Simulation summary

Mo2WO9 [#164] by DFT-PBEsol -> formation energy -2.03 eV per atom
AuCu I by DFT-PBEsol -> formation energy -0.06 eV per atom; vs experimental value: formation enthalpy = -18 kJ/mol (at 320 K, by liquid tin solution calorimetry)
Pb5S4Se [#166] by PET-OMat-S (machine-learned potential) -> formation energy -0.55 eV per atom
CoNiO4 [#10], ultrathin sheet, 1 ML by PBE+D3(BJ) -> formation energy -0.73 eV per atom